Calculated properties

| Compound | Space group | Case | experiment | Functional | V/N [Å³/atom] |
|---|---|---|---|---|---|
| C15 NaPt₂ | Fd-3m | - | volume = 17.45 Å³/atom (diffraction) | SevenNet-l3i5 (machine-learned potential) | 18.2 |
| RbLaS₂ | R-3m | +2.4% biaxial strain in the (10-10) plane | unstrained RbLaS2 (R-3m): volume = 30.54 Å³/atom (293 K, diffraction) | PET-OMAD-S (machine-learned potential) | 30.5 |
| GaAlSb₂ | P3m1 | +0.5% uniaxial strain along [1-100] | - | LDA | 28.4 |
| MoPt₂Si₃ | Pmc2₁ | +2% uniaxial strain along [100] | unstrained MoPt2Si3 (Pmc21): volume = 14.57 Å³/atom (293 K, diffraction) | PET-OMat-S (machine-learned potential) | 15.1 |
| α-tin selenide | Pnma | - | SnSe (Fm-3m): volume = 27.27 Å³/atom (diffraction) | rev-vdW-DF2 | 27.2 |
| Te | Pm-3m | - | Te (P3121): volume = 34.00 Å³/atom (diffraction) | RPBE+D3 | 31.8 |
| CuGaS2 | P63/mmc | - | CuGaS2 (I-42d): volume = 18.75 Å³/atom (diffraction) | PBEsol | 19.0 |
| B2 ZrPd | Pm-3m | - | - | PBEsol | 18.1 |